Computed values

Co₅Ag₃ (space group Pmm2, No. 25) by EAM (force field) (remark: without LO-TO splitting) -> highest-frequency Γ mode without LO–TO splitting 261 cm^-1
HfScIr₂ (space group Fm3̄m, No. 225) by OFR2 -> V/N 16.8 Å³/atom
YNi₄Si₆ (space group I4̄2m, No. 121) by PET-OMat-S (machine-learned potential) -> lowest zone-center optical phonon frequency (negative if imaginary) -26.68 cm^-1
NbSn2S2Se4 (space group P3m1), +1.2% biaxial strain in the (0001) plane by SCAN+rVV10 -> V/N 23.8 Å³/atom
W₄IrRh₃ (space group Fmm2, No. 42) by PET-OMat-S (machine-learned potential) -> V/N 15.0 Å³/atom
CrZn₃Se₄ (space group P4̄3m, No. 215), spins alternating (001) planes by DFT (PBEsol) -> cell length a 5.635 Å, volumetric mass density 5.235 g/cc, average distance from each atom to its closest neighbor 2.477 Å
Ti₄Mn (space group I4/m, No. 87) by PET-OMat-S (machine-learned potential) -> lowest zone-center optical phonon frequency (negative if imaginary) 70.56 cm^-1
CaMgCu2P2 (space group P-3m1) by HSE06 hybrid DFT (remark: doubtful) -> calculated Eg (direct) 1.559 eV
Ba₃Ni₂O₅ (space group Cmmm, No. 65), on the lattice of Sr3Ni2O5 by r2SCAN meta-GGA -> net spin moment 0.00 μ_B/atom
Ti₇W₆O₃₀ (space group P3, No. 143) by HSE06 hybrid DFT -> calculated E_gap 0.00 eV
PtTi₇ (space group Fm3̄m, No. 225) by PET-OMAD-S (machine-learned potential) -> lowest zone-center optical phonon frequency (negative if imaginary) -25.18 cm^-1
Mg4RuCu3 (space group P4/mmm) by r2SCAN-L -> DOS within ~0.2 eV of EF 0.359 states/eV per atom
Mg3ZnS2Se2 (space group P3m1) by r2SCAN meta-GGA -> ΔEf -1.37 eV per atom
RuInO4 (space group P21/c), +1.5% biaxial strain in the (001) plane by PET-OMat-S (machine-learned potential) -> energy relative to the unstrained structure 4.000 meV/atom, ⟨σ∥⟩ (tension positive) 3.463 GPa
Hg₃Mn₃Se₂Te₄ (space group P3m1, No. 156) by TASK -> net spin moment 1.25 μ_B/atom
W₃NbS₆Te₂ (space group Imm2, No. 44) by rVV10 -> calculated E_gap 0.00 eV
CrSb2 (space group Pnn2), +2% uniaxial strain along [100] by r2SCAN+rVV10 -> net spin moment 0.00 μ_B/atom; vs experiment: unstrained CrSb2 (I4/mcm): saturation moment per atom = 0.4 μB (saturation moment)
HfVMoGa₄ (space group I4̄m2, No. 119) by r2SCAN+SOC -> V/N 15.5 Å³/atom
CuInSn (space group R3̄m, No. 166) by PET-OMat-S (machine-learned potential) -> elastic modulus C44 24.22 GPa, Poisson's ratio (Hill) 0.331, longitudinal sound speed in the polycrystalline material 3.368 km/s, polycrystalline transverse sound velocity 1.691 km/s, elastic Debye temperature θD 200.9 K
Na2La2SbCl5 (space group I4/mmm), at 0.5 GPa by r2SCAN+D3(BJ) -> V/N 32.9 Å³/atom
Tl₂CdGeS₄ (space group I4̄2m, No. 121) by DFT (PBEsol) -> mh* (harmonic average over directions) 0.626 m_e, arithmetic mean of the Voigt and Reuss shear moduli 12.62 GPa, Young's modulus (Voigt–Reuss–Hill average) 33.65 GPa, elastic modulus C11 51.65 GPa, elastic modulus C12 19.78 GPa
GeMoSe₃Te (space group Pm, No. 6) by SOGGA11 -> DOS within ~0.2 eV of EF 0.467 states/eV per atom
MgCdZn₄Se₆ (space group P3m1, No. 156), -0.75% uniaxial strain along [1-100] by MS-PBEl -> mh* (harmonic average over directions) 0.429 m_e
NiAs-type PtSn (space group P6₃/mmc, No. 194) by PET-OMat-S (machine-learned potential) -> bulk modulus B0 121 GPa